Computed values

According to r2SCAN, 9R-barium ruthenate (+3.6% shear strain between [1-100] and [11-20]) has a lowest q = 0 optical phonon frequency ν_opt (minus sign if imaginary) of 69.74 1/cm.
At the PBEsol level, WZ indium arsenide (-1.5% biaxial strain in the (0001) plane) shows a lowest q = 0 optical phonon frequency ν_opt (minus sign if imaginary) of 38.01 1/cm, a κl,avg (300 K) of 19.96 W/(m K), a κL perpendicular to c at 300 K of 18.83 W/(m K), a c-axis lattice thermal conductivity at 300 K of 22.22 W/(m K) and a mean phonon thermal conductivity κph at 300 K, excluding phonon-isotope scattering of 19.99 W/(m K). Experimentally, InAs (P63mc) has a thermal conductivity of 14 W/(m K) (nanostructure, 70 nm, along c, 295 K, 3-omega on suspended single nanowires).
At the BEEF-vdW level, cubic RuNiP [F-43m, No. 216] shows an average volume per atom of 13 Å³/atom.
According to r2SCAN, rhombohedral CaPdCuGa [R3m, No. 160] has a product of resistivity and electron mean free path in the ab plane of 8.265 10⁻¹⁶ Ω m² and a ρ0λ along c of 24.05 10⁻¹⁶ Ω m².
At the PBEsol+D3(BJ) level, tetragonal KCuGaBO4 [I-4, No. 82] shows a calculated electronic band gap of 0.6 eV.
According to HSE06, tetragonal MgGa2SiN4 [I-42m, No. 121] (at 3 GPa) has a calculated smallest valence-to-conduction band gap at the same k-point of 4.504 eV.
At the PBEsol level, CsScSe2 [R-3m] shows a directionally averaged hole effective mass (harmonic mean) of 0.372 m₀, a VRH shear modulus G of 25.86 GPa, a polycrystalline Young's modulus (Hill) of 64.50 GPa, a c11 of 74.17 GPa and a c12 of 21.62 GPa.
At the HSE06 level, trigonal lithium hexafluorozirconate (Li2ZrF6) [P-31m, No. 162] shows an average volume per atom of 11 Å³/atom. In experiments on it, the volume is 11.09 Å³/atom (diffraction).
According to HSE06, rhombohedral cesium lead iodide (CsPbI3) [R-3c, No. 167] has a calculated smallest valence-to-conduction band gap at the same k-point of 2.256 eV.
At the HSEsol level, orthorhombic BiNO2F6 [Cmmm, No. 65] (at 1.5 GPa) shows a calculated electronic band gap of 5.2 eV.
At the PET-OMat-S (machine-learned potential) level, cubic Nb3W [Pm-3n, No. 223] (+1.12% shear strain between [001] and [110]) shows a lowest q = 0 optical phonon frequency ν_opt (minus sign if imaginary) of 104.4 1/cm.
At the PBEsol+DMFT level, tetragonal SrLaCo2N2 [P-4m2, No. 115] (on the lattice of SrLaRh2N2) shows a long-time d-shell moment in the paramagnet (maximum over sites) of 1.455 Bohr magnetons and an instantaneous d-shell moment (maximum over sites) of 1.788 Bohr magnetons.
According to r2SCAN, tetragonal NbWRu6Si4 [I4/mmm, No. 139] (at 6 GPa) has an average volume per atom of 13 Å³/atom.
At the r2SCAN+D4+SOC level, Au5Cu [Pmmm] shows a density of states within about 0.2 eV of the Fermi energy of 0.276 states/eV per atom.
According to HSE06, tetragonal BaIr2Sb2 [I4/mmm, No. 139] has a bulk elastic modulus of 76 GPa.
According to SevenNet-0 (machine-learned potential), hexagonal ZrNbAlC [P63mc, No. 186] has a bulk elastic modulus of 131 GPa.
According to r2SCAN, orthorhombic WMo3 [Cmmm, No. 65] has a bulk resistivity at room temperature of 6 uOhm cm.
According to PET-OMat-S (machine-learned potential), Ru4GeSi3 [R3] has a lowest q = 0 optical phonon frequency ν_opt (minus sign if imaginary) of 136.0 1/cm, a κl,avg (300 K) of 6.734 W/(m K), a κL perpendicular to c at 300 K of 6.572 W/(m K), a c-axis lattice thermal conductivity at 300 K of 7.059 W/(m K) and a mean phonon thermal conductivity κph at 300 K, excluding phonon-isotope scattering of 6.859 W/(m K).
According to WC, ZrTaAlC [P-6m2] (remark: doubtful: it includes the strain energy of another functional's geometry) has a ΔHf of -0.7 eV atom⁻¹.
At the HSE06 level, Li2InAlS2Se2 [P1] shows a calculated smallest valence-to-conduction band gap at the same k-point of 3.519 eV.
At the r2SCAN level, rhombohedral Pb3Ge2S3Se2 [R3m, No. 160] shows a ΔHf of -0.4 eV atom⁻¹.
According to r2SCAN, monoclinic barium metaniobate (BaNb2O6) [C2/m, No. 12] (remark: without LO-TO splitting) has a highest optical phonon frequency at Γ of 850 1/cm.
According to r2SCAN+D3(BJ), YGeTe3 [P-31m] has an electron band mass of 0.44 m₀.
At the PET-OMat-S (machine-learned potential) level, Ni2AlGa [P4/mmm] (remark: without LO-TO splitting) shows a highest optical phonon frequency at Γ of 312 1/cm.
According to HSE06, TaMo5 [Cmmm] (at 15 GPa) (remark: without LO-TO splitting) has a highest optical phonon frequency at Γ of 310 1/cm.
According to LDA, rhombohedral CdSiBr6 [R-3, No. 148] (remark: doubtful) has a directionally averaged hole effective mass (harmonic mean) of 1.374 m₀.
At the PET-OMat-S (machine-learned potential) level, tetragonal TaIrAl [I4mm, No. 107] shows an average volume per atom of 15 Å³/atom.
At the r2SCAN level, orthorhombic Ba2Zn4AlGaGe2 [Amm2, No. 38] (on the lattice of Ba2Zn4AlGaSn2) shows a density of states within about 0.2 eV of the Fermi energy of 0.357 states/eV per atom.
At the AM05 level, Mg6NiPtPd4 [I4/mmm] shows a density of states within about 0.4 eV of the Fermi energy of 0.316 states/eV per atom.
At the HSE06 level, tetragonal HfZr4Zn3 [P4/mmm, No. 123] shows a density of states within about 0.2 eV of the Fermi energy of 0.518 states/eV per atom.
At the r2SCAN level, LaBiInS4Cl [Cm] shows an average volume per atom of 24 Å³/atom.
At the r2SCAN level, tetragonal MgB2GeN4 [I-42m, No. 121] (remark: without LO-TO splitting) shows a highest optical phonon frequency at Γ of 938 1/cm.